| compound | symmetry | case | functional | remark | E_vac − E_F [eV] | observed |
|---|---|---|---|---|---|---|
| MoReSe4 | No. 59 | nanosheet, 4 ML | MS-PBEl | - | 4.1 | - |
| S4Se2TaW2 | No. 8 | nanosheet, 2 ML | HSE06+D3(BJ) | doubtful | 5.6 | - |
| GeIrTi | No. 187 | (11-20) surface, 8.5 Å slab | HSEsol | - | 4.7 | - |
| MnTe6Ti2 | - | Mn_Te^{0} (next to 2 Mn and 1 Ti) in a sheet, calculated in a cell of 27 atoms | HLE17 | doubtful: a label or description may not fit the structure that was computed | 5.8 | - |
| ζ-N3Ti4 | - | (11-20) surface, 5.9 Å slab | r2SCAN | - | 3.1 | - |
| As2CuZr6 | No. 189 | (10-10) surface, 6.4 Å slab | LDA | - | 3.9 | - |
| Al2NiSr | No. 160 | (11-20) surface, 6.3 Å slab | r2SCAN+rVV10 | - | 3.3 | - |
| PbS2Sn | No. 59 | (100) surface, 6.2 Å slab | TASK | - | 3.4 | Sn0.5Pb0.5S (alloy, orthorhombic layered (SnS type), Pnma): work function 4.2 eV (film, (100) face, UPS) |
| AlBiNi2Ti2 | No. 122 | (110) surface, 6.2 Å slab | PBEsol | - | 4.2 | - |
| FeCo2B | Pnma | (010) surface, 13.0 Å film | PBEsol | - | 4.3 | - |
| As2CaCu2 | No. 129 | (100) surface, 8.2 Å slab | HSE06 | - | 4.4 | - |
| Ge2LaRh | No. 63 | (001) surface, 4.3 Å slab | HISS | - | 4.1 | - |